HfZrSTeSe2 in Pm (-2.25% biaxial strain in the (100) plane) was studied in rev-vdW-DF2, where its volume equals 25.0 Å³/atom.
VNbTaO6 in P4_2nm, tetragonal was studied in GGA-PBEsol (remark: not the ground state), where its volume equals 11.2 Å³/atom.
Within GGA-PBEsol, RuPd4IrSi3 in Amm2, orthorhombic is found to have a volume of 13.9 Å³/atom.
ZrMnPd6 in P4/mmm, tetragonal was studied in DFT-LDA, where its volume equals 14.6 Å³/atom.
Within SevenNet-0 (machine-learned potential), LiFeN in Pmn21 is found to have a volume of 9.3 Å³/atom.
Within HSE, PtAg3 in Pm-3m, cubic is found to have a volume of 16.8 Å³/atom.
Sc3PtAu2 in P4/mmm, tetragonal was studied in MACE-MPA-0 (machine-learned potential), where its volume equals 19.1 Å³/atom.
In the lab, unstrained GaN (P63mc) shows a volume of 11.52 Å³/atom (diffraction). rock-salt gallium(III) nitride in Fm-3m, cubic ((110)-plane biaxial strain: +1.5%) was studied in GFN1-xTB (tight binding), where its volume equals 11.3 Å³/atom.
When C3H6N2S (P21/c) at ambient pressure is measured, the volume is 9.55 Å³/atom (120 K, diffraction). C3H6N2S in P2_1/c, monoclinic (P = 1 GPa) was studied in DFT-LDA, where its volume equals 8.1 Å³/atom.
Within GGA-PBEsol, Y6Cu6InGe2 in C2/m, monoclinic (P = 5 GPa) is found to have a volume of 18.5 Å³/atom.
Within r²SCAN, GaAlN2 in P3m1, trigonal (P3m1 ordering, 12% unlike pairs) is found to have a volume of 10.9 Å³/atom.
Ni2CuPb in Pmmn, orthorhombic was studied in GGA-PBEsol, where its volume equals 13.6 Å³/atom.